With r²SCAN, we obtain for Hf6NbN7 [R-3m] a DOS within ~0.4 eV of EF of 0.298 states/eV per atom.
With LDA, we obtain for an isolated sheet of CdCl2 [R-3m] (2 monolayers) a calculated band gap of 3.46 eV. In the lab, bulk CdCl2 (R-3m) shows a band gap of 6.4 eV (single crystal, near-normal-incidence reflectance).